DFT results

formula, symmetry, case, functional, remark, result, experimental value
Ge1 In4 S1 Te6, No. 164, -, PET-MAD-S 1.6 (machine-learned potential), doubtful: it includes the strain energy of another functional's geometry, E_f -0.35 eV atom⁻¹, -
C7H8N4S, No. 4, "ε_biax = -3% in the (001) plane, all other strains zero", RS-DDH, -, calculated band gap 4.72 eV, -
Co3Cu5, P4/mmm, -, r2SCAN meta-GGA, -, elastic constant C44 90.91 GPa; largest single-site spin moment (m_max) 1.938 μB, -
Au2 Ba1 Se1 Sn1 Te3, No. 1, -, r2SCAN meta-GGA, -, calculated min. direct gap 0.233 eV, -
Fe1 Ge1 Mn1 Rh1, No. 216, -, mBEEF, -, mean density of states in a window of roughly ±0.2 eV centred on EF 0.652 states/eV per atom; mean carrier speed at the Fermi energy 2.016 10⁵ m/s; spin polarisation near the Fermi level 77.67 %; largest single-site spin moment (m_max) 3.393 μB, -
SbTaO4, Cmc21, -, DFT (PBEsol), -, V/N 13.6 Å³/atom, SbTaO4 (Pnna): volume 13.37 Å³/atom (diffraction)
AgIrS2, P-3m1, -, MACE-MPA-0+D3(BJ) (machine-learned potential), without LO-TO splitting, top zone-centre optical mode 310 cm⁻¹, -
La2SbSe, Fd-3m, +1.2% biaxial strain in the (001) plane, r2SCAN meta-GGA, -, mean density of states in a window of roughly ±0.4 eV centred on EF 0.458 states/eV per atom; ΔE vs. the undeformed cell 4.413 meV per atom; avg. in-plane stress (+ = tension) 1.787 GPa, -
C16H12O2Se9, No. 2, lattice fixed to that of C16H12O2S9, rVV10, -, mean NN distance 1.343 angstrom; Se-site bond length averaged over the 2 nearest neighbours 1.935 angstrom, -
As1 Ba2 Na3 Sb2 Sr1, No. 38, -, PBE0, -, calculated band gap 2.05 eV, -
Nb1 Ta1 W2, No. 47, -, DFT (PBEsol), -, V/N 16.5 Å³/atom, -
B3 Nb1 Ta1, No. 38, +0.5% [010] uniaxial strain, r2SCAN meta-GGA, -, V/N 10.0 Å³/atom, -
Co1 Hf1 Si1, No. 62, ε_biax = -2.4% in the (001) plane, r2SCAN meta-GGA, -, longest Hf bond length in the first coordination shell 3.324 angstrom; relative change in the (001) interplanar spacing 2.208 %, -
CoMn, P4/mmm, -, rMS-RPBEl, -, V/N 10.8 Å³/atom, -
Ga3 Ru7, No. 12, -, HSE06 hybrid DFT, -, mean density of states in a window of roughly ±0.2 eV centred on EF 0.383 states/eV per atom, -
Al7 As6 Ga1 P2, No. 6, -, DD-r2SCANH, -, calculated band gap 2.25 eV, -
CaPt2AlSn, P4/nmm, -, HSE06 hybrid DFT, -, mean density of states in a window of roughly ±0.2 eV centred on EF 0.390 states/eV per atom, -
spinel MgIn2Se4, -, -, r2SCAN+D3(BJ), -, V/N 25.6 Å³/atom, -
Ba1 In3 Mg1, No. 119, -1.5% [100] uniaxial strain, r2SCAN meta-GGA, -, calculated band gap 0.00 eV, -
Cd2 Hg1 Te4 Zn1, No. 6, -, r2SCAN meta-GGA, -, V/N 33.6 Å³/atom, -
As1 Ga2 In2 Sb3, No. 166, "-2.25% strain along the [0001] axis, no transverse cell relaxation", HSE06 hybrid DFT, doubtful, mean density of states in a window of roughly ±0.2 eV centred on EF 0.432 states/eV per atom, -
Pt1 S8 Sn2 Ti1, No. 10, -, rev-vdW-DF2, -, E_f -0.69 eV atom⁻¹, -
Zn2LaSi2, P4/mmm, -, HSE06 hybrid DFT, doubtful: it includes the strain energy of another functional's geometry, E_f -0.43 eV atom⁻¹, -
Ba2 La1 Nb1 O6, No. 12, -3% [010] uniaxial strain, HSE06 hybrid DFT, -, calculated band gap 4.65 eV, -
N4 Na2 Ti1 W1, No. 82, -, HSE06 hybrid DFT, -, B0 74 GPa, -
Ag1 Al1 Cd2 Se4, No. 1, "P1-ordered, unlike-pair fraction 58%", AM05, doubtful: it includes the strain energy of another functional's geometry, E_f -0.52 eV atom⁻¹, -
As1 Co2 Ni9, No. 123, ε_biax = -2.4% in the (001) plane, DFT (PBEsol), -, V/N 10.4 Å³/atom, -
Ir1 Sb1 Te1, No. 198, "ε_biax = +2% in the (111) plane, all other strains zero", TM, -, directionally averaged hole effective mass (harmonic mean) 0.279 m_e, -
Al5 Ni4 Ta1, No. 123, -, r2SCAN-L, doubtful: it includes the strain energy of another functional's geometry, E_f -0.59 eV atom⁻¹, -
FeRhIr4, Amm2, -, DFT (PBEsol), -, 589 nm reflectivity 69.58 %; index of refraction n for 589 nm light 3.421; extinction coefficient at 589 nm 5.043; index of refraction n for 193 nm light 0.856; extinction coefficient at 193 nm 2.250, -
MoReS4, P21/m, -, DFT-LDA, -, mean density of states in a window of roughly ±0.4 eV centred on EF 0.306 states/eV per atom, -
Ag1 Co2 Ni5, No. 3, ε_biax = -0.75% in the (001) plane, r2SCAN meta-GGA, -, V/N 11.3 Å³/atom, -